Calculated properties

Calculations on cubic Mn$_2$FeAs in F$\bar{4}$3m (uniaxial [111] strain of -1%) with PBEsol yield an a-axis lattice constant of 5.628 Å, a ρ of 8.965 g/cc, a mean nearest-neighbor separation of 2.413 Å, a shortest As–neighbor distance in the first coordination shell of 2.410 Å, a longest As–neighbour distance in the first coordination sphere of 2.446 Å and a mean strain normal to the load axis of 0.278 %.

Calculations on orthorhombic AlRhCu$_2$Ni$_2$ in Imm2 with PBEsol yield a V/N of 11.9 Å^3/atom.

With PET-OMat-S (machine-learned potential), we obtain for Fe4CoIn2 in R-3m (+0.75% uniaxial strain along [0001]) a V/N of 14.1 Å^3/atom.

Calculations on ErAlB2O6 in R-3 with HSE06 yield a calculated energy gap of 6.15 eV.

With r²SCAN, we obtain for Ag3AlS4 in Fmm2 a V/N of 22.0 Å^3/atom.

Calculations on orthorhombic MoAg in Pmma with mBEEF yield a formation energy of 0.54 eV/atom.

With PBEsol+DMFT, we obtain for tetragonal ruthenium diselenide (RuSe$_2$) in P4$_2$/mnm a max. long-lived d moment (PM state) of 0.105 μB, a largest instantaneous d-shell magnetic moment of 1.467 μB and a mass enhancement m*/m of 1.108.

Calculations on LaSeH in P-6m2 with SCAN yield a median optical transition energy of 5.579 eV.

Calculations on monoclinic C$_{28}$H$_{16}$N$_2$ in C2/c with HSE06+D3(BJ) (remark: doubtful: the cell isn't fully relaxed) yield a V/N of 10.1 Å^3/atom. As measured, C28H16N2 (C2/c) has a volume of 10.38 Å³/atom (190 K, diffraction).

Calculations on rhombohedral Y$_3$Co$_7$Ir$_2$ in R$\bar{3}$m with HSE06 (remark: doubtful) yield a formation energy of -0.27 eV/atom.

With WC, we obtain for rhombohedral Mo$_3$AsP$_2$ in R32 (R32 configuration, 42% heteroatomic pairs) (remark: doubtful: it includes the strain energy of another functional's geometry) a formation energy of -0.55 eV/atom.

With optB86b-vdW, we obtain for Ce2GaAl4Si in Amm2 a calculated energy gap of 0.00 eV.

Calculations on BaPb2Nb2O8 in R3m with HSE06 yield a calculated minimum direct energy gap of 5.133 eV.

Calculations on Sc3VN4 in P2/c with PBEsol yield a V/N of 10.4 Å^3/atom.

Calculations on triclinic Na$_3$Cu$_3$As$_2$Se$_2$S$_6$ in P1 with MACE-MPA-0 (machine-learned potential) yield a formation energy of -0.46 eV/atom.

Calculations on trigonal Hf$_3$TiS$_4$Se$_4$ in P$\bar{3}$m1 with r²SCAN-L (remark: doubtful: it includes the strain energy of another functional's geometry) yield a formation energy of -1.56 eV/atom.